Calculated properties

delafossite copper gallium oxide (R-3m)
functional: HSE06 hybrid DFT
calculated smallest direct gap: 3.826 eV
lab value: CuGaO2 (Pna21): band gap = 1.47 eV (powder, diffuse reflectance absorption edge)

Ba2O6SnZr (Fm-3m)
functional: DFT (PBEsol)
calculated smallest direct gap: 3.671 eV
lab value: BaZr0.5Sn0.5O3 (alloy, Pm-3m): band gap = 4.2 eV (UV-vis diffuse reflectance at room temperature)